Calculations on CoMn (R-3m) with MEAM (force field) yield an atomic volume of 11.5 A^3/atom.

Calculations on Se (Pmc2₁, orthorhombic) (under an applied pressure of 4.5 GPa) with PET-OMAD-S (machine-learned potential) (remark: doubtful) yield an atomic volume of 20.5 A^3/atom. In experiments on Se (P21/c) at ambient pressure, the volume is 29.25 Å³/atom (150 K, diffraction).

With PBEsol, we obtain for Mn3Co6Ga2Si (I4/mmm) (+0.5% biaxial strain in the (001) plane) an atomic volume of 11.1 A^3/atom.

With revPBE, we obtain for Zn₄SSeTe₂ (P3m1, trigonal) an atomic volume of 26.4 A^3/atom.

Calculations on ScP (P6₃/mmc, hexagonal) with LDA yield an atomic volume of 21.8 A^3/atom. Experimentally, ScP (Fm-3m) has a volume of 18.74 Å³/atom (diffraction).

Calculations on NaSbS₂ (R-3m, rhombohedral) with rev-vdW-DF2 yield an atomic volume of 22.7 A^3/atom. In experiments on NaSbS2 (P-1), the volume is 23.95 Å³/atom (diffraction).

Calculations on Ir₂N (Fm-3m, cubic) with PBEsol yield an atomic volume of 12.5 A^3/atom.

With MACE-MPA-0 (machine-learned potential), we obtain for CuAlCr4S8 (F-43m) an atomic volume of 17.6 A^3/atom.

With MACE-MPA-0+D3(BJ) (machine-learned potential), we obtain for ordered Ge₀.₅Si₀.₅C (P-6m2, hexagonal) ((0001) biaxial strain, ε = -0.75%) (remark: doubtful: it relaxed to a cell whose proportions differ from the given one's by over 8%) an atomic volume of 15.2 A^3/atom.

With rev-vdW-DF2, we obtain for BSb (P6₃/mmc, hexagonal) an atomic volume of 23.3 A^3/atom.

With PBE, we obtain for Zr₂CrFe₃ (Amm2, orthorhombic) an atomic volume of 14.5 A^3/atom.

Calculations on InGa₂N₃ (Cm, monoclinic) ((001) biaxial strain, ε = +1.5%) with GFN1-xTB (tight binding) yield an atomic volume of 14.5 A^3/atom.

Calculations on ordered Ta₀.₅Nb₀.₅P (Imm2, orthorhombic) (+2.25% uniaxial strain parallel to [010]) with PBE yield an atomic volume of 16.1 A^3/atom.

Calculations on Rb₂TeCl₆ (Fm-3m, cubic) with LDA yield an atomic volume of 26.6 A^3/atom. As measured, it has a volume of 29.77 Å³/atom (diffraction).

Calculations on GaVO₄ (Cmmm, orthorhombic) with LDA yield an atomic volume of 9.6 A^3/atom.

With PET-OMat-S (machine-learned potential), we obtain for CsCl-type LiAu (Pm-3m, cubic) an atomic volume of 15.2 A^3/atom.